Calculated properties

crystal; symmetry; functional; result; experiment
H₂HgGeO₄; #26; MACE-MPA-0 (machine-learned potential); formation energy -1.14 eV atom⁻¹; -
GaAlO₃; #62; HSE06@PBE; calculated Eg^dir 4.465 eV; GaAlO3 (alloy, R-3c): band gap = 6.45 eV (film, XPS energy-loss onset)
Sc₂GaIn₃N₆; #8; PET-MAD-S 1.6+D3(BJ) (machine-learned potential); atomic volume 11.5 A^3/atom; -
TaNbVN₃; #156; LDA; atomic volume 9.8 A^3/atom; -